Q: What does r²SCAN+D3(BJ) give for Ru$_{3}$PtGa$_{4}$ (10-10) in R-3m, #166 (4.9 Å film)?
A: The WF is 4.78 eV.

Q: What does r²SCAN give for a (001)-cut slab of Zr$_{3}$Au$_{2}$Zn$_{4}$ (about 14 Å thick ({10-11} on the underlying hexagonal axes), with Hg for the outermost Zn)?
A: The electronic DOS in a window of about ±0.2 eV centered on the Fermi energy is 0.559 states/eV per atom.

Q: What does HSE give for a Fe$_{\mathrm{Ge}}$ center in Ga$_{2}$GeO$_{5}$ in Pnnm, #58 (1 in 4)?
A: The computed width of the largest electronic gap close to E$_{F}$ is 1.858 eV, the computed HOMO-LUMO energy gap ΔE$_{HL}$ is 1.792 eV, the net spin magnetic moment per cell is 4 Bohr magnetons and the maximum spin magnetic moment on a single atom is 3.469 Bohr magnetons.

Task: estimate the BEEF-vdW result for a neutral Rh vacancy in RuRhGa2 in P4/mmm (32-atom cell, from the pure elements) (remark: doubtful: it includes the strain energy of another functional's geometry).
Answer: energy of formation 1.28 eV

Task: estimate the GGA-PBEsol result for a (110)-cut slab of Ti$_{3}$Co$_{2}$Cu (about 8 Å thick).
Answer: electronic DOS in a window of about ±0.2 eV centered on the Fermi energy 1.053 states/eV per atom, spin polarisation near the Fermi level 12.61 % and maximum spin magnetic moment on a single atom 0.327 Bohr magnetons

Task: estimate the MACE-MPA-0 (machine-learned potential) result for Ca$_{3}$MgO$_{4}$ in Cmmm, #65.
Answer: formation enthalpy -2.96 eV atom⁻¹

Q: What does HSE give for ScRhCuAl (110) in F-43m, #216 (6.5 Å film) (remark: doubtful: it includes the strain energy of another functional's geometry)?
A: The surface energy σ is 1.44 J/m^2.

Q: What does PET-OMat-S (machine-learned potential) give for W2MoCrC4 in P-62m?
A: The volume is 10.0 Å^3/atom.

Task: estimate the r²SCAN result for a Sb$_{\mathrm{Te}}$ center (next to 3 Cd and 1 Zn) in Cd$_{4}$ZnTe$_{5}$ in I-4, #82 (1 in 15).
Answer: unit-cell edge length a 10.24 Å, cell length c 6.428 Å, average bond length at the dopant site (4 nearest neighbors) 2.723 Å and change in average atomic volume -0.209 %

Task: estimate the HISS result for Pb$_{2}$HgS$_{2}$I$_{2}$ (010) in C2/m, #12 (4.4 Å film).
Answer: EA 3.22 eV

Q: What does r²SCAN+SOC give for LaSc$_{2}$Ga$_{4}$ (001) in Immm, #71 (8.8 Å film)?
A: The electronic DOS in a window of about ±0.2 eV centered on the Fermi energy is 0.458 states/eV per atom.

Task: estimate the r²SCAN+D3(BJ) result for Zr$_{3}$TiTe$_{8}$ in C2/m, #12.
Answer: unit-cell edge length a 27.60 Å, unit-cell parameter b 3.935 Å and cell length c 6.800 Å

Task: estimate the r²SCAN result for RbKNaSb in P-3m1.
Answer: formation enthalpy -0.57 eV atom⁻¹

Task: estimate the r²SCAN+D3(BJ) result for O substituting for F in Rb2NaTiF6 in Fm-3m (1 in 24).
Answer: spin polarisation near the Fermi level 62.07 %, net spin magnetic moment per cell 2.999 Bohr magnetons and maximum spin magnetic moment on a single atom 0.765 Bohr magnetons

Q: What does r²SCAN give for Y4SiPTe2 in P2/m?
A: The volume is 26.7 Å^3/atom.

Q: What does HSE give for a Hf$_{\mathrm{Sc}}$[0] center in Sc$_{2}$HfZn$_{6}$ in P6/mmm, #191 (27-atom cell)?
A: The electronic DOS in a window of about ±0.4 eV centered on the Fermi energy is 0.506 states/eV per atom.

Task: estimate the LDA result for an Al$_{\mathrm{i}}$[0] center in Ti$_{2}$AlN in R3m, #160 (28-atom cell, from the pure elements) (remark: doubtful: it includes the strain energy of another functional's geometry).
Answer: energy of formation 1.03 eV

Q: What does LDA give for a (10-10)-cut slab of Mn$_{2}$AlO$_{6}$ (about 8 Å thick (on the ordered crystal's own axes), with Zn for the outermost Mn) (remark: doubtful: the run may have ended in a false, metastable or unconverged electronic or spin state)?
A: The electronic DOS in a window of about ±0.2 eV centered on the Fermi energy is 0.998 states/eV per atom and the maximum spin magnetic moment on a single atom is 0.000 Bohr magnetons.

Task: estimate the GGA-PBEsol result for Y$_{2}$SiGeO$_{7}$ in P4$_{3}$, #78.
Answer: static ε$_{r}$ 11.0

Q: What does BEEF-vdW give for Ca$_{4}$Cu$_{3}$AgCo$_{2}$O$_{4}$S$_{4}$ in C222, #21 (remark: doubtful)?
A: The maximum spin magnetic moment on a single atom is 1.465 Bohr magnetons.

Q: What does HSE give for Na2MgAlF7 in Imma?
A: The unit-cell edge length a is 7.083 Å, the unit-cell parameter b is 10.02 Å and the cell length c is 7.339 Å.
In experiments on it, a = 7.051, b = 9.968, c = 7.285 Å (diffraction, on the paper's own axes).

Q: What does GGA-PBEsol give for Ba substituting for Hf in Hf2Si in I4/mcm (1 in 16)?
A: The electronic DOS in a window of about ±0.4 eV centered on the Fermi energy is 0.578 states/eV per atom.

Task: estimate the GGA-PBEsol result for a Ge$_{\mathrm{Ga}}$ center in BaGa$_{2}$O$_{4}$ (barium gallate) in Ama2, #40 (1 in 12).
Answer: unit-cell edge length a 8.828 Å, unit-cell parameter b 9.302 Å, cell length c 5.353 Å, average bond length at the dopant site (4 nearest neighbors) 1.782 Å and change in average atomic volume 0.623 %

Q: What does r²SCAN give for a Cd$_{\mathrm{Al}}$ center (12-fold site) in ZrCu$_{4}$Al$_{8}$ in C2/m, #12 (1 in 16)?
A: The substitution energy E$_{sub}$ is 0.64 eV.

Q: What does HSEsol+SOC give for YSc$_{2}$S$_{3}$ (10-10) in P-3m1, #164 (9.6 Å film)?
A: The electronic DOS in a window of about ±0.2 eV centered on the Fermi energy is 0.402 states/eV per atom.

Task: estimate the PET-OMat-S (machine-learned potential) result for a Vac$_{\mathrm{P}}$[0] center (site 3 of 7) in Ga$_{5}$Al$_{2}$P$_{7}$ in R3m, #160 (42-atom cell, from the pure elements).
Answer: energy of formation 3.13 eV

Q: What does r²SCAN give for Cs$_{4}$TlBi$_{3}$ in Pmm2, #25?
A: The electronic DOS in a window of about ±0.4 eV centered on the Fermi energy is 0.385 states/eV per atom.

Task: estimate the r²SCAN+rVV10 result for AuSi$_{7}$C$_{8}$ in Cm, #8 (close pair) (remark: doubtful: it includes the strain energy of another functional's geometry).
Answer: pair binding energy (negative = bound) -1.084 eV

Task: estimate the r²SCAN result for an As$_{\mathrm{N}}$ center in SrNbNO$_{2}$ in Ima2, #46 (1 in 6).
Answer: unit-cell edge length a 7.947 Å, unit-cell parameter b 5.963 Å, cell length c 6.064 Å, mean nearest-neighbor distance d$_{NN}$ of the dopant site 2.344 Å and change in average atomic volume 6.659 %

Q: What does r²SCAN give for a N$_{\mathrm{i}}$[0] center in Cu$_{2}$RhSe$_{4}$ in P2/m, #10 (28-atom cell, from the pure elements)?
A: The energy of formation is 2.60 eV.

Q: What does MACE-MPA-0 (machine-learned potential) give for CaBiO$_{3}$ in R-3, #148?
A: The G$_{Hill}$ is 47.99 GPa, the Hill-averaged Young's modulus is 125.1 GPa, the elastic modulus C$_{11}$ is 196.7 GPa, the elastic modulus C$_{12}$ is 97.18 GPa, the elastic modulus C$_{13}$ is 68.28 GPa and the elastic modulus C$_{33}$ is 127.3 GPa.

Q: What does HSE give for a Zn$_{\mathrm{Mg}}$[0] center in MgCd$_{2}$ZnS$_{4}$ in R3m, #160 (32-atom cell)?
A: The computed width of the largest electronic gap close to E$_{F}$ is 2.511 eV and the computed HOMO-LUMO energy gap ΔE$_{HL}$ is 2.511 eV.